Calculated properties

CoBr2 in Pnnm by r²SCAN+U+rVV10 => calculated min. direct gap 2.54 eV; vs expt.: CoBr2 (P-3m1): band gap 3.0 eV (film, 1 layer, scanning tunnelling spectroscopy)
Sr2Ag2C12Se3 in P1 by r²SCAN+rVV10 => formation energy per atom -0.48 eV atom⁻¹
CoUC2 in P4/nmm by DFT-PBE => volumetric mass density 12.10 g cm⁻³, energy above the convex hull of competing phases -14 meV atom⁻¹, cohesive energy (E_coh) 6.92 eV atom⁻¹, density of states at the Fermi level 1.17 per eV per atom
CdPb2F6 in P-62m by DD-RSH-CAM with spin-orbit coupling => calculated band gap 5.14 eV
BiRbF6 in P312 by DFT-HSE06 => formation energy per atom -2.26 eV atom⁻¹
Cr4Pr3Si6C2 in Cmmm by DFT-PBE => volumetric mass density 5.82 g cm⁻³, energy above the convex hull of competing phases 17 meV atom⁻¹, density of states at the Fermi level 0.59 per eV per atom
SnRh2BaGe in P4/nmm by DFT-r2SCAN => formation energy per atom -0.66 eV atom⁻¹
AlCoO3 in R32 by DFT-r2SCAN => net spin moment 0.00 μB per atom
CrLu2F8 in Cmmm by r²SCAN+U => volumetric mass density 4.22 g cm⁻³, energy above the convex hull of competing phases 94 meV atom⁻¹
Cs2KSi2O3(OH)5 in Cm by DFT-r2SCAN => formation energy per atom -1.97 eV atom⁻¹
Ac3CeBaO7 in R3m by DFT-HSE06 => calculated min. direct gap 2.67 eV
Bi2B3O10P in C2 by DFT-r2SCAN => formation energy per atom -2.20 eV atom⁻¹
CsFr2Te2 in Pnma by r²SCAN+rVV10 => net spin moment 0.00 μB per atom
InEuBS4 in Cc by r²SCAN+rVV10 => volumetric mass density 4.36 g cm⁻³, energy above the convex hull of competing phases 11 meV atom⁻¹, cohesive energy (E_coh) 4.55 eV atom⁻¹
Fe(OH)2Cl·H2O in P1 by r²SCAN+rVV10 => formation energy per atom -1.16 eV atom⁻¹
Ti2Mg3B10 in Cmmm by DFT-PBE => volumetric mass density 3.37 g cm⁻³, energy above the convex hull of competing phases 36 meV atom⁻¹, cohesive energy (E_coh) 5.64 eV atom⁻¹, density of states at the Fermi level 0.18 per eV per atom